r2SCAN+rVV10 run on C12H17N3O2S in P-1, no. 2 finished: volume = 9.1 Å³/atom
DFT-r2SCAN run on RaTl3 in P63/mmc finished: volume = 35.7 Å³/atom
DFT-r2SCAN run on Ba4ZnTiTa2O12 in I4_1/amd, no. 141 finished: volume = 13.5 Å³/atom
DFT-r2SCAN run on ordered Hf0.25Zr0.75Co2 in R3m, no. 160 finished: volume = 13.9 Å³/atom
DFT-r2SCAN run on HfTi5C6 in C2/m, no. 12 finished: volume = 10.6 Å³/atom
r2SCAN+rVV10 run on Ca2Au2Bi in Cmmm, no. 65 finished: volume = 24.8 Å³/atom
DFT-r2SCAN run on Cu4AuBi in F-43m finished: volume = 15.0 Å³/atom
r2SCAN+rVV10 run on Tl3PO3S in P6_3, no. 173 finished: volume = 21.7 Å³/atom
DFT-r2SCAN run on La2AgGa in P4/mmm, no. 123 finished: volume = 27.2 Å³/atom
r2SCAN+rVV10 run on Rb3LaSc2Te6 in C2/m, no. 12 finished: volume = 35.9 Å³/atom
DFT-r2SCAN run on RhPtGa4 in I4_1/amd, no. 141 finished: volume = 17.0 Å³/atom
DFT-r2SCAN run on NaAgSe in Pnma, no. 62 finished: volume = 21.3 Å³/atom
DFT-r2SCAN run on Zn5Al4 in I4/mmm finished: volume = 15.2 Å³/atom
r2SCAN+rVV10 run on C8H16O4 in I4 finished: volume = 7.6 Å³/atom; vs expt.: volume 8.06 Å³/atom (150 K, diffraction)
r2SCAN+rVV10 run on USnS4 in C2/m, no. 12 finished: volume = 26.0 Å³/atom
DFT-r2SCAN run on Bi2NpO6 in Pnnm, no. 58 finished: volume = 16.9 Å³/atom
DFT-r2SCAN run on Ti2SiSb3 in P-4m2 finished: volume = 19.8 Å³/atom
DFT-r2SCAN run on LaNiCu2Al4 in R-3m finished: volume = 16.8 Å³/atom
DFT-r2SCAN run on Ce4OS4Cl2 in Cmc2_1, no. 36 finished: volume = 23.6 Å³/atom
DFT-r2SCAN run on CaAlGe in Pnma finished: volume = 21.7 Å³/atom
DFT-r2SCAN run on AgGa5 in Cmmm finished: volume = 17.6 Å³/atom
r2SCAN+rVV10 run on C10H6CuN4O4 in P2_1/c, no. 14 finished: volume = 9.8 Å³/atom
DFT-r2SCAN run on Ti2Pd2InAl in P-6m2, no. 187 finished: volume = 16.4 Å³/atom
DFT-r2SCAN run on Sc2NiPdSb2 in Pm, no. 6 finished: volume = 20.0 Å³/atom